Calculated properties

Crystal & Space group & Case & observed & Method & Calculated E_gap [eV] \\
\hline
Cu1 Ge1 U1 & P-6m2 & - & - & hybrid DFT (HSE06) & 0.0 \\
As1 Bi1 Ru1 & P21/c & (001) facet, film thickness 9.0 Å & - & hybrid DFT (HSE06) & 0.0 \\
Ag4 Au1 & - & (10-11) film, approximately 10 Å thick, {733} in cubic notation, with copper replacing the outermost silver & - & hybrid DFT (HSE06) & 0.0 \\
LaRu2GeSi & I4mm & - & - & HSE12 & 0.0 \\
C1 Nb1 Ru1 Zr1 & P-6m2 & (11-20) facet, film thickness 6.2 Å & - & r2SCAN+SOC & 0.0 \\
CaRhSi & P4/nmm & (100) surface, 4.1 Å film & - & DFT (LDA) & 0.0 \\
Mg2HfZrSb4 & P2/m & - & - & hybrid DFT (HSE06) & 0.0 \\
Ge4 Mn1 Se5 & - & (100) film, roughly 9 Å in thickness, outermost Ge sites occupied by Sn & - & hybrid DFT (HSE06) & 1.1 \\
Sc2 Si1 Te1 & R-3m & (10-10) facet, film thickness 3.4 Å & - & hybrid DFT (HSE06) & 0.0 \\
Au1 Pt1 Sn2 Sr1 & P4/nmm & (100) facet, film thickness 7.0 Å & - & DFT (PBEsol) & 0.0 \\
ordered ZnSn0.5Ge0.5N2 & Pmn21 & - & - & hybrid DFT (HSE06) & 2.0 \\
Lu1 Po2 Tl1 & R-3m & (11-20) facet, film thickness 4.4 Å & - & hybrid DFT (HSE06) & 2.3 \\
Se5 Sn1 & C2/m & sheet, 1 ML & - & HSE06+D3 & 1.2 \\
Cu1 Hg2 In1 Se4 & Cm & (010) facet, film thickness 4.2 Å & - & hybrid DFT (HSE06) & 2.2 \\
alpha-BiB3O6 & - & - & band gap 4.55 eV (single crystal) & GW (G₀W₀@PBEsol) & 5.8 \\
Ac1 Na1 Po2 & R-3m & - & - & DFT (PBEsol) & 1.3 \\
Al2 As1 In4 N5 & Cm & - & - & DFT (r2SCAN) & 0.4 \\
Ti3Ni3Ge2Si & P-62m & (10-10) surface, 10.7 Å film & - & hybrid DFT (HSE06) & 0.0 \\
Ag2 Sr1 Te2 & C2/c & (001) facet, film thickness 10.1 Å & - & DFT (PBEsol) & 1.5 \\
Cu1 Ni2 Ti1 & Pmmn & (001) facet, film thickness 8.7 Å & - & DFT (LDA) & 0.0 \\
ordered Si0.5Ge0.25Sn0.25 & Ama2 & (100) facet, 12.1-Å-thick slab passivated with hydrogen & - & DFT (r2SCAN) & 0.9 \\
Mg3 S5 Se1 Zn3 & Cm & (010) facet, film thickness 17.7 Å & - & hybrid DFT (HSE06) & 3.7 \\
Ge1 Pt1 Zr2 & - & (010) film, around 8 Å in thickness, indices relative to the ordered structure's axes, outermost Pt exchanged for Pd & - & DFT (PBEsol) & 0.0 \\
As4 Pd2 Pt2 Zr3 & Fmm2 & - & - & hybrid DFT (HSE06) & 1.1 \\